First-principles data

rhombohedral PdO2 (R-3m)
functional: r2SCAN+rVV10
maximum phonon frequency: 640 cm^-1
highest zone-centre LO frequency: 640 cm^-1
first moment of the normalized phonon density of states: 424 cm^-1
Debye temperature from the first moment of the phonon density of states: 813 K
largest gap in the phonon spectrum: 73 cm^-1
ZPE: 78.8 meV atom⁻¹

monoclinic Ca9In3O2 (C2/m)
functional: r2SCAN
maximum phonon frequency: 389 cm^-1
first moment of the normalized phonon density of states: 162 cm^-1
Debye temperature from the first moment of the phonon density of states: 311 K
largest gap in the phonon spectrum: 43 cm^-1
ZPE: 30.2 meV atom⁻¹
specific isochoric heat capacity cv at T = 298 K: 0.445 J/g·K

HgCd5O6 (C2/m)
functional: r2SCAN
remark: may be too low, without LO-TO splitting
maximum phonon frequency: 461 cm^-1

monoclinic SrO2 (C2/c)
functional: r2SCAN
maximum phonon frequency: 882 cm^-1
first moment of the normalized phonon density of states: 290 cm^-1
Debye temperature from the first moment of the phonon density of states: 557 K
largest gap in the phonon spectrum: 466 cm^-1
ZPE: 54.0 meV atom⁻¹
specific isochoric heat capacity cv at T = 298 K: 0.521 J/g·K

Ho3Au3Sb4 (I-43d)
functional: r2SCAN
maximum phonon frequency: 176 cm^-1
first moment of the normalized phonon density of states: 102 cm^-1
Debye temperature from the first moment of the phonon density of states: 196 K
largest gap in the phonon spectrum: 0 cm^-1
ZPE: 19.0 meV atom⁻¹
specific isochoric heat capacity cv at T = 298 K: 0.155 J/g·K

Ba6IrP2Br3 (C2/m)
functional: r2SCAN+rVV10
maximum phonon frequency: 250 cm^-1
highest zone-centre LO frequency: 250 cm^-1
first moment of the normalized phonon density of states: 100 cm^-1
Debye temperature from the first moment of the phonon density of states: 191 K
largest gap in the phonon spectrum: 36 cm^-1
ZPE: 18.5 meV atom⁻¹

monoclinic Ba(O2)2 (C2/c)
functional: r2SCAN
remark: has imaginary modes; may be too low, without LO-TO splitting
maximum phonon frequency: 1260 cm^-1

Ru
functional: r2SCAN
maximum phonon frequency: 264 cm^-1
first moment of the normalized phonon density of states: 199 cm^-1
Debye temperature from the first moment of the phonon density of states: 381 K
largest gap in the phonon spectrum: 0 cm^-1
ZPE: 37.0 meV atom⁻¹
specific isochoric heat capacity cv at T = 298 K: 0.228 J/g·K
measured: Debye temperature = 600 K (hexagonal)

monoclinic Li(H2SeO3)(HSeO3) (Pc)
functional: r2SCAN
maximum phonon frequency: 3276 cm^-1
highest zone-centre LO frequency: 3276 cm^-1
first moment of the normalized phonon density of states: 666 cm^-1
Debye temperature from the first moment of the phonon density of states: 1278 K
largest gap in the phonon spectrum: 1132 cm^-1
ZPE: 123.9 meV atom⁻¹

coldwellite (Pd3Ag2S)
functional: r2SCAN
maximum phonon frequency: 399 cm^-1
first moment of the normalized phonon density of states: 139 cm^-1
Debye temperature from the first moment of the phonon density of states: 267 K
largest gap in the phonon spectrum: 142 cm^-1
ZPE: 25.9 meV atom⁻¹
specific isochoric heat capacity cv at T = 298 K: 0.250 J/g·K
measured: Debye temperature = 230 K (single crystal, calorimetric, T^3 term of low-temperature heat capacity in 1 T)

tetragonal Co2FeAl (P4/mmm)
functional: r2SCAN
maximum phonon frequency: 384 cm^-1
first moment of the normalized phonon density of states: 254 cm^-1
Debye temperature from the first moment of the phonon density of states: 488 K
largest gap in the phonon spectrum: 0 cm^-1
ZPE: 47.3 meV atom⁻¹
specific isochoric heat capacity cv at T = 298 K: 0.436 J/g·K

hexagonal Cs3AuO (P6_3/mmc)
functional: r2SCAN+rVV10
maximum phonon frequency: 337 cm^-1
first moment of the normalized phonon density of states: 90 cm^-1
Debye temperature from the first moment of the phonon density of states: 173 K
largest gap in the phonon spectrum: 46 cm^-1
ZPE: 16.8 meV atom⁻¹
specific isochoric heat capacity cv at T = 298 K: 0.198 J/g·K

rhombohedral Ag6MgF12 (R-3)
functional: r2SCAN
remark: may be too low, without LO-TO splitting
maximum phonon frequency: 466 cm^-1

cubic AgAlCr4S8 (F-43m)
functional: r2SCAN
maximum phonon frequency: 423 cm^-1
highest zone-centre LO frequency: 416 cm^-1
first moment of the normalized phonon density of states: 253 cm^-1
Debye temperature from the first moment of the phonon density of states: 484 K
largest gap in the phonon spectrum: 13 cm^-1
ZPE: 47.0 meV atom⁻¹

Cs3Mg2Cl7 (I4/mmm)
functional: r2SCAN+rVV10
maximum phonon frequency: 312 cm^-1
highest zone-centre LO frequency: 312 cm^-1
first moment of the normalized phonon density of states: 140 cm^-1
Debye temperature from the first moment of the phonon density of states: 269 K
largest gap in the phonon spectrum: 0 cm^-1
ZPE: 26.0 meV atom⁻¹

Ba3NbP3O (Pnma)
functional: r2SCAN+rVV10
maximum phonon frequency: 673 cm^-1
highest zone-centre LO frequency: 673 cm^-1
first moment of the normalized phonon density of states: 195 cm^-1
Debye temperature from the first moment of the phonon density of states: 374 K
largest gap in the phonon spectrum: 211 cm^-1
ZPE: 36.2 meV atom⁻¹